{"compound": "SnSb₂Se₂Te₂", "space_group": "R3m, rhombohedral", "method": "rVV10", "atomic volume [Å3/atom]": 31.3}
{"compound": "KCrF₃", "space_group": "C2/m, monoclinic", "method": "PBE", "atomic volume [Å3/atom]": 15.2, "expt.": "volume 14.55 Å³/atom (diffraction)"}
{"compound": "HgCd₂S₂Se", "space_group": "P3m1, trigonal", "method": "PET-OMat-S (machine-learned potential)", "atomic volume [Å3/atom]": 27.6}
{"compound": "ordered Al₀.₇₅Ga₀.₂₅P", "space_group": "P4̄3m, cubic", "method": "SCAN", "atomic volume [Å3/atom]": 20.5}
{"compound": "CdIn₂S₄", "space_group": "I4̄, tetragonal", "method": "MACE-MPA-0+D3(BJ) (machine-learned potential)", "atomic volume [Å3/atom]": 25.5, "expt.": "CdIn2S4 (Fd-3m): volume 22.48 Å³/atom (diffraction)"}
{"compound": "CaF2-type CoSi₂", "method": "PBE", "atomic volume [Å3/atom]": 12.8, "expt.": "volume 12.87 Å³/atom (diffraction)"}
{"compound": "Cs3HBr2", "space_group": "P-6m2", "method": "PET-OMat-S (machine-learned potential)", "atomic volume [Å3/atom]": 45.4}
{"compound": "AlIn₃P₂AsSb", "space_group": "Pm, monoclinic", "method": "revTPSS", "atomic volume [Å3/atom]": 27.2}
{"compound": "Pd2Ga", "space_group": "Pnma", "method": "PET-OMAD-S (machine-learned potential)", "atomic volume [Å3/atom]": 14.3, "expt.": "volume 14.54 Å³/atom (diffraction)"}
{"compound": "Lu₃NbO₇", "space_group": "Cmcm, orthorhombic", "method": "MACE-MPA-0 (machine-learned potential)", "atomic volume [Å3/atom]": 12.7}
{"compound": "HfGeSi₄N₈", "space_group": "Pm, monoclinic", "method": "PBEsol", "atomic volume [Å3/atom]": 11.7}
{"compound": "HfTi₃Si₃Ge", "space_group": "Pm, monoclinic", "method": "PET-OMAD-S (machine-learned potential)", "atomic volume [Å3/atom]": 15.4}
{"compound": "ZrSnSSe₃", "space_group": "Cm, monoclinic", "method": "PBE+D3(BJ)", "atomic volume [Å3/atom]": 24.6}
{"compound": "MoSi2-type Au₂Al", "space_group": "I4/mmm, tetragonal", "method": "PET-OMAD-S (machine-learned potential)", "atomic volume [Å3/atom]": 16.1}
{"compound": "SrLa₂In", "space_group": "Fm3̄m, cubic", "method": "RPBE", "atomic volume [Å3/atom]": 37.0}
{"compound": "GeSb2Te4", "space_group": "R-3m", "method": "PET-MAD-S 1.6 (machine-learned potential)", "atomic volume [Å3/atom]": 29.9}